DFT results

Formula	Space group	Case	experimental value	Functional	Calculated band gap [eV]
Cd2Ir2AlSn3	Cm	-	-	SOGGA	0.00
MgSbAs	Cmc21	-	-	SOGGA	0.00
Rb2Cd2OSeS	P-1	-	-	HSE06	2.55
CaTaN2	R-3m	-	-	LDA	0.00
GdCuGe	P63/mmc	(11-20) surface plane, 8.4-Å-thick slab	-	SOGGA	0.00
Pd4AuSn	C2/m	-	-	r2SCAN-L	0.00
RhAu3Cu4	C2/m	(100) surface, 4.0 Å film	-	PBEsol	0.00
Sb2SSe2	C2/m	-	Sb2SSe2 (alloy, Pnma): band gap 1.25 eV (nanostructure, optical absorption)	r2SCAN+D4	0.17